orthorhombic Cd1 Mn1 S3 Zn1 (No. 44), (001) plane strained biaxially by +1.5%, remaining dimensions unchanged by PBE+U → magnetization M 0.00 Bohr magnetons per atom
cubic perovskite SrFeO3 (Pm-3m) by DFT-r2SCAN → magnetization M 0.78 Bohr magnetons per atom [experiment: saturation moment per atom 0.7 μB (in a saturating field, 4 K, pulsed-field magnetization along [111])]